Simulation summary

AlScMgO4 (space group R3m, no. 160) by r2SCAN → bulk modulus 180 GPa; vs measured: AlScMgO4 (rhombohedral YbFe2O4-type layered, R-3m): bulk modulus = 143 GPa (300 K, high-pressure synchrotron powder XRD)
Mg3B2 (space group P6_3/mmc, no. 194) by r2SCAN → bulk modulus 79 GPa
α-Fe5LiO8 by r2SCAN+U → bulk modulus 173 GPa
cubic AgTlCs2Cl6 by r2SCAN → bulk modulus 31 GPa
Nb2B3 (space group Cmcm) by PBE → bulk modulus 278 GPa
NiNb3 (space group Pm-3n, no. 223) by r2SCAN → bulk modulus 191 GPa
Au2CaKP2 (space group P-3m1, no. 164) by r2SCAN → bulk modulus 59 GPa
ordered Rb0.875Li0.125C6Cl (space group Pm, no. 6) by r2SCAN+rVV10 → bulk modulus 85 GPa
GdNaRb2Cl6 (space group Fm-3m, no. 225) by r2SCAN+rVV10 → bulk modulus 24 GPa
InAgTe2 (space group Pna2_1, no. 33) by r2SCAN+rVV10 → bulk modulus 44 GPa; vs measured: InAgTe2 (I-42d): bulk modulus = 34.01 GPa (powder)
InTaRu2 (space group Fm-3m, no. 225) by r2SCAN → bulk modulus 242 GPa
Th7Rh3 (space group P63mc) by r2SCAN → bulk modulus 78 GPa
Mn2FeSi (space group F-43m), no spin by r2SCAN → bulk modulus 292 GPa
Ir3ScH (space group Pm-3m, no. 221) by r2SCAN → bulk modulus 261 GPa
CoIn2 (space group Fddd) by PBE → bulk modulus 83 GPa
Ti3MoC2Se2 (space group P3m1) by PBE → bulk modulus 162 GPa
PdPt2Si (space group Pnma, no. 62) by PBE → bulk modulus 192 GPa
2H-AlCuO2 by r2SCAN → bulk modulus 188 GPa; vs measured: AlCuO2 (R-3m): bulk modulus = 200 GPa (high-pressure X-ray diffraction)
CoTaTi (space group Fddd, no. 70) by PBE → bulk modulus 182 GPa
VCr4Al2C3 (space group R-3m) by r2SCAN → bulk modulus 151 GPa
scheelite-type HfSiO4 (space group I41/a) by r2SCAN → bulk modulus 257 GPa
MoB (space group I41/amd) by PBE → bulk modulus 311 GPa; vs measured: bulk modulus = 311 GPa (powder, angle-dispersive X-ray diffraction in a diamond anvil cell)
A15 BeMo3 by r2SCAN → bulk modulus 239 GPa
TiFeTe (space group F-43m, no. 216) by r2SCAN+rVV10 → bulk modulus 162 GPa